Calculated properties

YAgSeS in P3m1, -0.5% biaxial strain in the (0001) plane
functional: CHGNet 0.3.0 (machine-learned potential)
volume: 25.2 Å3/atom

As3Ga4N in Amm2
functional: GFN1-xTB (tight binding)
volume: 21.1 Å3/atom

SSe3WZr in P3m1
functional: r²SCAN+rVV10
volume: 22.2 Å3/atom

InBiO4 in Cmcm
functional: BEEF-vdW
volume: 16.2 Å3/atom

HS2Sb in C2/m
functional: MACE-MPA-0+D3(BJ) (machine-learned potential)
volume: 21.5 Å3/atom

strontium magnesium cadmium nitride (SrMgCdN2) in I4mm
functional: SCAN+rVV10
volume: 17.2 Å3/atom

BaBrHO in P63mc
functional: MACE-MPA-0 (machine-learned potential)
volume: 24.6 Å3/atom

Ga4PSb3 in Amm2
functional: DFT (r2SCAN)
volume: 26.6 Å3/atom

Zn2STe in P-4m2, -0.8% uniaxial strain along [001]
functional: Stillinger-Weber (force field)
volume: 24.2 Å3/atom

intermetallic LaZr5Al4 in P4/mmm
functional: PET-OMat-S (machine-learned potential)
volume: 21.1 Å3/atom

barium magnesium oxide (Ba3MgO4) in Pm-3m
functional: DFT (PBEsol)
volume: 18.7 Å3/atom

intermetallic ZnPdAu6 in I4/mmm
functional: HSEsol
volume: 16.2 Å3/atom

AgSnSb in Ima2
functional: hybrid DFT (HSE06)
volume: 24.0 Å3/atom

antiperovskite CSc3Sn
functional: DFT (r2SCAN)
volume: 18.5 Å3/atom

L12 FePt3 in Pm-3m, +3% uniaxial strain along [110]
functional: DFT (PBEsol)
remark: not the ground state
volume: 14.5 Å3/atom
experiment: unstrained FePt3 (Pm-3m): volume 14.42 Å³/atom (diffraction)

titanium aluminum silicide (TiAl2Si) in I4/mmm
functional: DFT (r2SCAN)
volume: 14.8 Å3/atom

zinc-blende SZn in F-43m
functional: MS-PBEl
volume: 20.2 Å3/atom
experiment: volume 20.51 Å³/atom (diffraction)

intermetallic CaLaIrCu in Amm2
functional: DFT (PBEsol)
volume: 22.7 Å3/atom

ordered Mg0.5Cd0.5O in R3m, at 2 gigapascals
functional: SOGGA
volume: 13.7 Å3/atom

strontium palladium hydride (SrPdH6) in R-3m, under uniaxial strain of -0.75% in the [0001] direction
functional: DFT (r2SCAN)
volume: 10.3 Å3/atom

intermetallic TiRu2PtAl2 in Cmmm
functional: DFT (PBEsol)
volume: 13.8 Å3/atom

cobalt silicide (Co2Si) in Fm-3m
functional: MS-B86bl
volume: 11.9 Å3/atom
experiment: Co2Si (Pnma): volume 10.89 Å³/atom (diffraction)

C2GeMo4Si3Sr2 in I4mm
functional: r²SCAN+SOC
volume: 16.7 Å3/atom

HgMg4SeTe4 in I-4
functional: hybrid DFT (HSE06)
volume: 32.4 Å3/atom

intermetallic V2MoIr in Fm-3m
functional: vdW-DF2
volume: 15.0 Å3/atom

magnesium beryllium carbide (MgBeC4) in Cmmm
functional: r²SCAN+rVV10
volume: 11.2 Å3/atom

S7SeSnW3 in P3m1
functional: rVV10
volume: 20.0 Å3/atom

strontium sulfide (SrS2) in Immm
functional: DFT (PBEsol)
volume: 25.6 Å3/atom

strontium calcium titanium oxide (SrCaTi2O6) in Pmc21
functional: hybrid DFT (HSE06)
volume: 11.5 Å3/atom

strontium tungsten oxide (SrW2O6) in C2/m
functional: BLYP
volume: 14.9 Å3/atom

hafnium tin platinum selenide (HfSnPtSe6) in R3, biaxial ε∥ = -1.2%, (0001) plane
functional: HSE06+D3(BJ)
volume: 22.9 Å3/atom

MnAl in P4/mmm, at 15 GPa
functional: MACE-MPA-0 (machine-learned potential)
volume: 11.8 Å3/atom